Computed values

DFT (PBEsol) predicts that germanium incorporated on the aluminum sublattice (site 2 of 2) in Al<sub>2</sub>GaInN<sub>4</sub> (Pm, #6) (12.5% Ge doping) has a lattice constant a of 5.278 Å, a lattice constant b of 3.225 Å, a lattice constant c of 5.631 Å, a mean distance from the doped site to its 4 nearest neighbours of 1.912 Å and a change in volume per atom of 1.329 %. DFT-LDA predicts that a nanosheet of aluminum monoselenide (AlSe) has an electron affinity of 4.12 eV. Experimentally, Bi4Se3 (R-3m) has a volume of 30.08 Å³/atom (diffraction). PET-OMAD-S+D3(BJ) (machine-learned potential) predicts that Bi<sub>4</sub>Se<sub>3</sub> (C2/m, #12) (remark: doubtful) has a volume of 28.0 Å³ per atom. PBEsol+D3(BJ) gives Mg<sub>3</sub>SbAs (Cmme, #67) a volume of 24.8 Å³ per atom. PBE+D3 predicts that Cd<sub>2</sub>PI (R3m, #160) has a volume of 31.5 Å³ per atom. rVV10 gives a nanosheet of Bi<sub>3</sub>Sb<sub>3</sub>Se<sub>4</sub>Te<sub>5</sub> (Cm, #8) (1 layer thick) (remark: doubtful) an electron affinity of 4.57 eV. PET-OMat-S (machine-learned potential) gives SnGe<sub>3</sub>Si<sub>8</sub> (Cm, #8) an elastic Debye temperature of 441.2 K. MS2 predicts that Al<sub>2</sub>AsP (P-4m2, #115) has a volume of 21.7 Å³ per atom. PET-OMat-S (machine-learned potential) gives rhombohedral lanthanum gallate(11-20) (R-3c, #167) (5.6 Å thick layer) a surface energy of 0.75 J/m². HSEsol predicts that a nanosheet of BiSbBr<sub>6</sub> has an ionization potential of 7.52 eV. rSCAN predicts that a nanosheet of PbBrI (R3m, #160) (1 layer thick) (remark: doubtful) has an ionization potential of 6.86 eV. r2SCAN meta-GGA predicts that FeB-type manganese monoboride(0 0 1) (6.2 Å thick layer) (remark: doubtful: it includes the strain energy of another functional's geometry) has a surface energy of 3.34 J/m². HSE06 hybrid DFT gives CuSrBaO<sub>2</sub>Br (R3m, #160) a calculated band gap of 4.08 eV. PBE+D3(BJ) gives SnGeO<sub>4</sub>(0 1 0) (Cmmm, #65) (6.6 Å thick layer) an electron affinity of 6.41 eV. r2SCAN meta-GGA gives a (111) thin film of Ir<sub>3</sub>Hf (thickness ~9 Å, V replacing the outermost Hf atoms) a work function of 5.06 eV. DFT (PBE) predicts that a (1 0 0) slab of yttrium niobate (YNbO<sub>4</sub>) (P2<sub>1</sub>, #4) (10.2 Å thick layer) has an ionization potential of 6.85 eV.